Calculated properties

[DFT (LDA)] TiCo2Bi in Fm-3m (remark: without LO-TO splitting): top zone-centre optical mode = 192 cm-1
[PET-MAD-S 1.6 (machine-learned potential)] Zn4Sc in I4/mmm (remark: without LO-TO splitting): top zone-centre optical mode = 275 cm-1
[SevenNet-0+D3(BJ) (machine-learned potential)] CdHg2S3 in P3m1 (remark: without LO-TO splitting): top zone-centre optical mode = 281 cm-1
[MACE-MPA-0 (machine-learned potential)] Co3PtGe2Si2 in Amm2 (remark: without LO-TO splitting): top zone-centre optical mode = 309 cm-1
[SevenNet-0 (machine-learned potential)] Al2CuIrRu2 in P4/mmm (remark: without LO-TO splitting): top zone-centre optical mode = 351 cm-1
[SevenNet-l3i5+D3(BJ) (machine-learned potential)] Hf8CaBa7O24 in Pm-3m (remark: without LO-TO splitting): top zone-centre optical mode = 818 cm-1
[PW91] LiInTe2 in P3m1, +2.25% biaxial strain in the (0001) plane (remark: without LO-TO splitting): top zone-centre optical mode = 308 cm-1
[DFT-PBE] magnesium metasilicate in C2/m, uniaxial strain ∥ [010]: +2.25% (remark: without LO-TO splitting): top zone-centre optical mode = 1000 cm-1; vs measured: unstrained MgSiO3 (R-3): highest zone-centre phonon 802 cm⁻¹ (powder, 293 K, Raman spectroscopy)
[DFT-PBEsol] Cs2LiSbI6 in Fm-3m, -1.5% biaxial strain in the (001) plane (remark: without LO-TO splitting): top zone-centre optical mode = 234 cm-1
[PET-OMat-S (machine-learned potential)] CoRuAs in P4/nmm (remark: without LO-TO splitting): top zone-centre optical mode = 309 cm-1
[DFT-PBEsol] thortveitite-type indium digermanate in C2/m, uniaxial strain ∥ [001]: +1% (remark: without LO-TO splitting): top zone-centre optical mode = 975 cm-1
[DFT-r2SCAN] indium trifluoride in R-3c (remark: without LO-TO splitting): top zone-centre optical mode = 597 cm-1